First-principles data

chalcopyrite CuAlS$_2$ (#122), ε$_{biax}$ = +3% in the (110) plane, all other strains zero by r2SCAN meta-GGA (remark: without LO-TO splitting) -> highest-frequency Γ mode without LO–TO splitting 410 1/cm; vs measured: unstrained CuAlS2 (I-42d): highest zone-centre phonon = 446 cm⁻¹ (single crystal, 300 K, Raman scattering)
Ag$_3$NbSeTe$_3$ (#160), lattice fixed to that of K$_3$NbSeTe$_3$ by r2SCAN meta-GGA -> calculated minimum direct energy gap 1.244 eV
Mn (#166), ε$_{biax}$ = +2% in the (0001) plane, all other strains zero by PET-OMAD-S (machine-learned potential) -> lowest optical phonon frequency at Γ (imaginary shown as negative) 100.6 1/cm
HfMo$_2$CN$_2$ (#107) by HSE12s+SOC -> calculated band gap E$_g$ 0.0 eV
Cd$_5$MgSe$_3$Te$_3$ (#156) by DFT (PBEsol) -> mean atomic volume 31 Å³/atom
RuPb$_2$ (#140) by r2SCAN meta-GGA -> ΔH$_f$ 0.2 eV atom⁻¹
Zr$_2$CuPdAl$_2$ (#12) by EAM (force field) -> lowest optical phonon frequency at Γ (imaginary shown as negative) 41.50 1/cm
Sn2GeSi (P3m1) by DFT (PBEsol) (remark: without LO-TO splitting) -> highest-frequency Γ mode without LO–TO splitting 424 1/cm
HfPdCuIn (#216), +4.5% biaxial strain parallel to (110) by LDA (VWN) -> average DOS within approximately ±0.2 eV of the Fermi level 0.430 states/eV per atom, mean Fermi speed 4.849 10⁵ m/s
V$_4$SiC$_2$P (#187) by HSE06 hybrid DFT -> ΔH$_f$ -0.8 eV atom⁻¹
HgS (Pmmn) by DFT (PBEsol) (remark: without LO-TO splitting) -> highest-frequency Γ mode without LO–TO splitting 295 1/cm; vs measured: HgS (P3121): highest zone-centre phonon = 342 cm⁻¹ (Raman and infrared spectroscopy)
Ta$_5$Pt (#12), +1.5% biaxial strain parallel to (100) by HSE06 hybrid DFT -> average DOS within approximately ±0.2 eV of the Fermi level 0.519 states/eV per atom, energy difference ΔE with respect to the unstrained lattice 7.211 meV atom⁻¹, mean in-plane stress (negative in compression) 4.290 GPa
Al2PAs (P-4m2) by DFT-LDA -> mean atomic volume 21 Å³/atom
HfGe$_4$SiN$_8$ (#160) by DFT (PBEsol) -> lowest optical phonon frequency at Γ (imaginary shown as negative) 82.51 1/cm, one-third of the trace of the high-frequency dielectric tensor 7.543, orientation-averaged phonon thermal conductivity at 300 K 7.540 W/(m·K), in-plane (⊥ c) lattice thermal conductivity at 300 K 6.703 W/(m·K), c-axis component of the lattice thermal conductivity tensor at 300 K 9.213 W/(m·K), mean κ$_{lat}$ of the monoisotopic crystal at T = 300 K 7.662 W/(m·K)
ordered FrAuSe$_{0.75}$S$_{0.25}$ (#44), at 3 gigapascals by PET-MAD-S 1.6 (machine-learned potential) -> mean atomic volume 32 Å³/atom
cubic TiS2 (Fd-3m), -0.75% biaxial strain in the (110) plane by PET-MAD-S 1.6+D3(BJ) (machine-learned potential) (remark: without LO-TO splitting) -> highest-frequency Γ mode without LO–TO splitting 402 1/cm
ordered Zn$_{0.5}$Cd$_{0.25}$Hg$_{0.25}$S$_{0.75}$Se$_{0.25}$ (#6), +1.2% biaxial strain parallel to (001) by optB88-vdW -> calculated band gap E$_g$ 0.5 eV
K$_3$Ag$_3$AsP (#160) by PET-MAD-S 1.6 (machine-learned potential) -> mean atomic volume 27 Å³/atom
PdCu$_5$ (#189) by BEEF-vdW -> ΔH$_f$ -0.1 eV atom⁻¹
ordered Mg$_{0.75}$Hg$_{0.25}$S$_{0.5}$Te$_{0.5}$ (#156) by DFT (PBEsol) (remark: without LO-TO splitting) -> highest-frequency Γ mode without LO–TO splitting 357 1/cm
ZrTiPd (#107) by r2SCAN meta-GGA -> ΔH$_f$ -0.5 eV atom⁻¹
LiLu$_2$NbO$_6$ (#146) by r2SCAN+D3(BJ)-ATM (remark: doubtful: it includes the strain energy of another functional's geometry) -> ΔH$_f$ -3.3 eV atom⁻¹
In3Te4 (R-3m) by rVV10 -> a-axis length 4.385 Å, lattice parameter c 40.85 Å, crystallographic density D$_x$ 6.260 g/cc, mean nearest-neighbour (NN) spacing 3.008 Å, shortest center-to-vertex distance in the Te coordination polyhedron 2.940 Å, d$_{max}$ from Te to its first coordination shell 3.280 Å; vs measured: a = 4.27, c = 40.9 Å (hR7)
BaSe$_3$ (#12) by PET-OMat-S+D3(BJ) (machine-learned potential) -> compression modulus 40 GPa